MnFePtNi5 in Amm2 (cell parameters taken from MnFeCoNi5) was studied in r2SCAN+rVV10, where its magnetic moment equals 1.3 μB per atom.
Within LAK, K2AgMnBr6 in C2/m (spins ferromagnetic) is found to have a magnetic moment of 0.4 μB per atom.
Within r2SCAN, Mn2Co4AlGe in P4/mmm (+3% uniaxial strain along [001], other dimensions held) is found to have a magnetic moment of 1.2 μB per atom.
Within PBEsol+SOC, ZrCo5 in F-43m is found to have a magnetic moment of 1.1 μB per atom.
Sr4TlV3O12 in I4/mmm was studied in PBE+U, where its magnetic moment equals 0.1 μB per atom.
Cu7Co in I4/mmm was studied in PBEsol, where its magnetic moment equals 0.0 μB per atom.
Within HSE06, B2 FeCo in Pm-3m is found to have a magnetic moment of 2.5 μB per atom. Experiment gives it a net moment of 2.42 μB/atom (at room temperature, by vibrating sample magnetometry, on an annealed powder).
FeNi2Se4 in C2/m (↑↑↓) was studied in LDA, where its magnetic moment equals 0.0 μB per atom.
CrSeBr in C2/m (spins up-up-down) was studied in PBEsol, where its magnetic moment equals 0.3 μB per atom.
C10H2CuF12O4 in P-1 (at 1 GPa) was studied in r2SCAN+D3(BJ), where its magnetic moment equals 0.0 μB per atom.
FePtCo14 in Amm2 was studied in PBEsol, where its magnetic moment equals 1.6 μB per atom.
Hg2Mn2STe3 in Pmmm was studied in PBEsol+SOC, where its magnetic moment equals 1.2 μB per atom.